CH2Br2 (#15)
functional: r2SCAN+D3(BJ)
lattice parameter a: 12.07 Å
cell length b: 4.395 Å
c-axis lattice parameter: 14.59 Å
theoretical density: 3.179 g/cc
average nearest-neighbor distance: 1.425 Å
interaxial angle β in the conventional cell: 110.2 deg

intermetallic WRuCoAl9 (#146)
functional: r²SCAN
near-Fermi-level density of states (DOS, window half-width ≈ 0.4 eV): 0.304 states/eV per atom
spin polarization around the Fermi energy: -44.05 %
largest local spin magnetic moment μ_spin: 1.309 μB

TaFeAgO6 (tantalum iron silver oxide) (#149), keeping the TaRuAgO6 lattice
functional: HSE06
net magnetic moment μ: 0.22 μ_B/atom

intermetallic RhAgNiAl5 (#156)
functional: MS-PBEl
calculated band gap: 0.00 eV

SnTe (tin telluride) (#109)
functional: PET-OMat-S (machine-learned potential)
volume per atom: 33.3 A^3/atom
observed: SnTe (Fm-3m): volume 31.11 Å³/atom (diffraction)

intermetallic ZrNb2Mn (#123), ε_[110] = +4.5%, uniaxial
functional: r²SCAN
near-Fermi-level density of states (DOS, window half-width ≈ 0.2 eV): 0.878 states/eV per atom
avg. Fermi velocity vF: 3.870 10⁵ m/s
strain energy Es: 5.765 meV atom⁻¹
applied uniaxial stress (σ > 0 for tension): 3.135 GPa

AgNi2IO6 (#146), (0001) biaxial strain, ε = +1%
functional: PBEsol
remark: not the ground state
largest local spin magnetic moment μ_spin: 1.542 μB
strain energy Es: 1.738 meV atom⁻¹
⟨σ∥⟩ (tension positive): 2.438 GPa

intermetallic Sr6ZnAl (#65)
functional: vdW-DF-cx
remark: doubtful: it includes the strain energy of another functional's geometry
E − E(I4/mmm ordering): 4.487 meV atom⁻¹